* tetragonal ordered PbZr0.5Ti0.5O3 (space group No. 107), +1% uniaxial strain along [001]: DFT (PBE) (remark: doubtful) electron effective mass 0.95 m₀
* rhombohedral Y5N3P2 (space group No. 166): PET-OMat-S (machine-learned potential) C44 93.80 GPa
* α-germanium selenide (space group No. 62): r2SCAN+rVV10 (remark: doubtful: it includes the strain energy of another functional's geometry) ΔE (vs. R3m phase) -15.96 meV per atom
* tetragonal Cs2PbSnCl6 (space group No. 123), +5.4% shear strain between [110] and [001]: DFT (PBEsol) electron effective mass 0.21 m₀
* TiS2 (space group P-3m1): DFT (r2SCAN) electronic DOS in a window of about ±0.2 eV centered on the Fermi energy 0.110 states/eV per atom
* orthorhombic CrFePtNi (space group No. 25): DFT (LDA) (remark: doubtful: it includes the strain energy of another functional's geometry) E_f -0.08 eV atom⁻¹
* trigonal PbGeSi2O8 (space group No. 143): DFT (PBE) reciprocal of the direction-averaged inverse hole effective mass 3.155 m₀
* hcp Re (space group P63/mmc), +1.6% uniaxial strain along [1-100], other dimensions held: DFT (PBE) (remark: doubtful) lowest zone-center optical phonon frequency (negative if imaginary) 79.12 cm-1
* monoclinic Y3Sc2InN6 (space group No. 6): DFT (PBEsol) electron effective mass 0.24 m₀
* Sr2CdWO6 (space group Pmmn): DFT (r2SCAN) density 6.745 g/cm^3, average nearest-neighbour interatomic distance 2.088 angstrom, lattice parameter a 5.783 angstrom, length of lattice vector b 8.210 angstrom, unit-cell parameter c 5.885 angstrom, d_min(W–any atom) 1.885 angstrom
* CuO (space group P42/mmc), +3% biaxial strain in the (001) plane: DFT (PBE) (remark: doubtful) mean in-plane normal stress in the tension-positive convention 5.269 GPa
* cubic RhFe (space group No. 221), on the lattice of CoFe: DFT (PBEsol) electronic DOS in a window of about ±0.2 eV centered on the Fermi energy 1.500 states/eV per atom, Fermi-surface average of vF 3.551 10⁵ m/s, spin polarization P close to the Fermi level -27.82 %, largest local spin magnetic moment μ_spin 2.416 μ_B, ħω_p (directional average) 8.440 eV, mean ρ0 × λ over crystal directions 3.505 10⁻¹⁶ Ω m² [lab value: unstrained RhFe (Pm-3m): ordered moment 3.3 μB (for Fe, in the antiferromagnetic phase, by neutron diffraction)]
* tetragonal V2MnFe (space group No. 123): SevenNet-l3i5 (machine-learned potential) volume 11.8 Å^3/atom
* orthorhombic TlTaO4 (space group No. 36): HSE06@PBE calculated Eg 1.88 eV
* orthorhombic In3PAs2 (space group No. 44): DFT (PBE) (remark: without LO-TO splitting) maximum zone-center phonon frequency (no LO-TO splitting) 293 cm-1
* monoclinic ZrGeSi2O8 (space group No. 12): DFT (PBEsol) lowest zone-center optical phonon frequency (negative if imaginary) 46.71 cm-1, average ε∞ 4.314, long-wavelength index of refraction (isotropic average) 2.077
* Ca2Co2O5 (space group Pbam): DFT (LDA) (remark: doubtful: it includes the strain energy of another functional's geometry) E_f -2.19 eV atom⁻¹
* SiGe (space group P3m1), +1.2% uniaxial strain along [11-20]: GFN1-xTB (tight binding) (remark: doubtful: the gap is so narrow that the bands may be crossed or inverted) calculated Eg 0.13 eV [lab value: Si0.5Ge0.5 (alloy, amorphous): optical gap 1.45 eV (film, hydrogenated a-Si,Ge:H, about 50 at.% Ge, glow discharge, Tauc plot)]
* Ba2ZrHfO6 (space group Fm-3m), on the lattice of Ba2ZrTiO6: DFT (PBE) lowest zone-center optical phonon frequency (negative if imaginary) -77.29 cm-1
* monoclinic ordered AlP0.875As0.125 (space group No. 8), +2% biaxial strain in the (010) plane: DFT (PBE) (remark: doubtful) electron effective mass 0.20 m₀
* tetragonal bismuth oxytelluride (Bi2O2Te) (space group No. 139): DFT (PBEsol) volume 19.9 Å^3/atom
* rhombohedral manganese(II) oxide (MnO) (space group No. 166), -1% biaxial strain in the (0001) plane: WC net spin moment 0.00 μB/atom
* monoclinic ordered Hf0.5Zr0.5O2 (space group No. 7), +0.8% biaxial strain in the (001) plane: PET-OMAD-S (machine-learned potential) volume 11.2 Å^3/atom
* tetragonal Ni5Pd3 (space group No. 139): DFT (PBEsol) calculated Eg 0.00 eV
* hexagonal Ge3C (space group No. 187): GFN1-xTB (tight binding) lowest zone-center optical phonon frequency (negative if imaginary) 43.36 cm-1
* trigonal W2MoN3 (space group No. 156), +2% biaxial strain in the (0001) plane: DFT (PBE) volume 12.2 Å^3/atom
* orthorhombic ordered Mg0.75Hg0.25S0.5Se0.5 (space group No. 25): DFT (PBE) calculated Eg^dir 1.328 eV
* Li4RuCo3O8 (space group R-3m): DFT (LDA) net spin moment 0.04 μB/atom
* monoclinic ScCu2InO4 (space group No. 12): PET-OMAD-S (machine-learned potential) volume 13.1 Å^3/atom
* tetragonal RbPbBr2I (space group No. 123): PBE+D3(BJ) lowest zone-center optical phonon frequency (negative if imaginary) -35.34 cm-1
* trigonal ordered Sc0.625Al0.375N (space group No. 156): PET-MAD-S 1.6 (machine-learned potential) Hill shear modulus 80.28 GPa, Hill Young's modulus EH 207.6 GPa, E − E(P-6m2 order, 75% unlike pairs) -24.34 meV per atom, VRH Poisson's ratio 0.293, vL (polycrystal) 8.745 km/s, isotropic aggregate VS 4.735 km/s
* Sc4ZnPb (space group P-6m2): DFT (PBEsol) E_f -0.30 eV atom⁻¹